MoSSe, freestanding sheet / Stillinger-Weber (force field) (remark: without LO-TO splitting) / maximum zone-center phonon frequency (no LO-TO splitting): 490 cm-1
CaSi₆N₈ (space group Imm2, no. 44) / PET-MAD-S 1.6 (machine-learned potential) (remark: without LO-TO splitting) / maximum zone-center phonon frequency (no LO-TO splitting): 1092 cm-1
B1 sodium bromide / DFT-r2SCAN (remark: without LO-TO splitting) / maximum zone-center phonon frequency (no LO-TO splitting): 125 cm-1 [experimental value: NaBr (Fm-3m): highest zone-centre phonon 135 cm⁻¹ (film, far-infrared transmission)]
Sr₂ZrRuO₆ (space group I4/m, no. 87) / DFT-PBE (remark: without LO-TO splitting) / maximum zone-center phonon frequency (no LO-TO splitting): 770 cm-1
zincblende aluminum nitride, +1% uniaxial strain along [001] / DFT-r2SCAN (remark: without LO-TO splitting) / maximum zone-center phonon frequency (no LO-TO splitting): 664 cm-1 [experimental value: AlN (F-43m): highest zone-centre phonon 646 cm⁻¹ (film, infrared spectroscopic ellipsometry)]
Hf3TiVN5 (space group Imm2) / PET-MAD-S 1.6 (machine-learned potential) (remark: without LO-TO splitting) / maximum zone-center phonon frequency (no LO-TO splitting): 585 cm-1
LaIn₂N₃ (space group P-3m1, no. 164) / DFT-PBE (remark: without LO-TO splitting) / maximum zone-center phonon frequency (no LO-TO splitting): 507 cm-1
CaMnSnO₄ (space group Imma, no. 74) / MACE-MPA-0 (machine-learned potential) (remark: without LO-TO splitting) / maximum zone-center phonon frequency (no LO-TO splitting): 577 cm-1
PdTe₂ (palladium ditelluride) (space group Pa-3, no. 205) / rVV10 (remark: without LO-TO splitting) / maximum zone-center phonon frequency (no LO-TO splitting): 146 cm-1
ordered Ga₀.₅Al₀.₅P₀.₂₅As₀.₇₅ (space group P-4m2, no. 115) / DFT-PBEsol (remark: without LO-TO splitting) / maximum zone-center phonon frequency (no LO-TO splitting): 417 cm-1
Ba₂ZrSnO₆ (space group Fm-3m, no. 225) / DFT-PBEsol (remark: without LO-TO splitting) / maximum zone-center phonon frequency (no LO-TO splitting): 770 cm-1
ordered Cd₀.₅Zn₀.₅S₀.₇₅Se₀.₂₅ (space group P3m1, no. 156), -1.5% biaxial strain in the (0001) plane / DFT-PBEsol (remark: without LO-TO splitting) / maximum zone-center phonon frequency (no LO-TO splitting): 337 cm-1